First-principles data

NbBr₄ (C2/m)
functional: r2SCAN+rVV10
mean atomic volume: 28.8 A^3/atom
observed: volume 28.93 Å³/atom (298 K, diffraction)

BiGa2S4 (P4/nnc)
functional: HSE06+D3
mean atomic volume: 22.9 A^3/atom

cubic PbZrO₃ (Pm3̄m)
functional: PBE0
mean atomic volume: 14.3 A^3/atom
observed: PbZrO3 (Pbam): volume 14.25 Å³/atom (300 K, diffraction)

SiTeS (C2/m)
functional: r2SCAN+rVV10
mean atomic volume: 29.8 A^3/atom